{"formula": "Cs2PdBr4", "sg": "#123", "case": "tellurium substitutional on bromine (Te_Br), substituted fraction x = 1/16", "xc": "DFT (PBEsol)", "total spin moment m_s of the cell [μB]": 1, "largest atomic spin magnetic moment [μB]": 0.411}
{"formula": "tetragonal CrB", "case": "(110) facet, film 5.1 angstroms in thickness", "experimental value": "CrB (Cmcm): work function = 3 eV (thermionic emission)", "xc": "DFT-LDA", "work function [eV]": 5.25}
{"formula": "AuGaAl", "sg": "#166", "case": "platinum substitutional on gold (Pt_Au), substituted fraction x = 1/8", "xc": "PET-MAD-S 1.6 (machine-learned potential)", "energy of substitution [eV]": -1.45}
{"formula": "Pd3Sb4", "sg": "#12", "xc": "DFT (PBEsol)", "density of states within about 0.4 eV of the Fermi energy [states/eV per atom]": 0.446}
{"formula": "TaNbC2", "sg": "P4/mmm", "case": "(110) surface, 6.7 Å film", "xc": "DFT (PBEsol)", "density of states within about 0.2 eV of the Fermi energy [states/eV per atom]": 0.395}
{"formula": "Hf4Nb2CN5", "sg": "#156", "xc": "SevenNet-l3i5 (machine-learned potential)", "Voigt–Reuss–Hill shear modulus [GPa]": 113.7, "VRH Young's modulus [GPa]": 299.7, "C11 [GPa]": 427.9, "C12 [GPa]": 197.7, "C13 [GPa]": 210.9, "C33 [GPa]": 371.7}
{"formula": "PtAsF", "sg": "#156", "xc": "rev-vdW-DF2", "formation energy [eV/atom]": -0.82}
{"formula": "orthorhombic NiGe", "sg": "#62", "case": "(001) facet, film 5.7 angstroms in thickness", "xc": "DFT-LDA", "remark": "doubtful: it includes the strain energy of another functional's geometry", "surface energy γ [J/m²]": 1.84}
{"formula": "GdFeO3-type LaTiO3", "case": "(001) facet, film 11.0 angstroms in thickness", "xc": "DFT (PBEsol)", "mean nearest-neighbor separation [Å]": 2.043, "separation of the film's two opposite outermost atomic planes [Å]": 10.05, "minimum nearest-neighbour distance [Å]": 1.851}
{"formula": "VSiC2", "sg": "#156", "xc": "DFT (PBE)", "remark": "doubtful: the average over energy may be far from the value at the Fermi level itself, and can even change the other way", "density of states within about 0.4 eV of the Fermi energy [states/eV per atom]": 0.436}
{"formula": "AlB2-type YB2", "case": "(0001) biaxial strain, ε_∥ = -1%", "experimental value": "unstrained YB2 (AlB2 type, P6/mmm): a = 3.3 Å", "xc": "DFT (PBE)", "a [Å]": 3.263, "lattice parameter c [Å]": 3.873}
{"formula": "3C-GaP", "experimental value": "band gap = 2.26 eV (300 K)", "xc": "WC", "calculated largest eigenvalue gap in the neighborhood of the Fermi level [eV]": 1.525, "calculated gap between the highest occupied and lowest unoccupied levels [eV]": 1.525}
{"formula": "InP", "case": "(110) film, about 8 Å thick, with N for the outermost P", "xc": "HSE06 hybrid DFT", "remark": "doubtful: the step to a band edge, which was taken from another method's bands, may not hold here", "calculated direct band gap [eV]": 0.580}
{"formula": "GeSiO4", "sg": "#113", "case": "(001) facet, film 11.2 angstroms in thickness", "xc": "r2SCAN meta-GGA", "ionization energy [eV]": 6.78}
{"formula": "Mg8As4Br3Cl", "sg": "R-3m", "xc": "r2SCAN meta-GGA", "remark": "doubtful: it includes the strain energy of another functional's geometry", "formation energy [eV/atom]": -1.09}
{"formula": "SeS3", "sg": "#229", "xc": "AM05", "average volume per atom [Å³ per atom]": 17.8}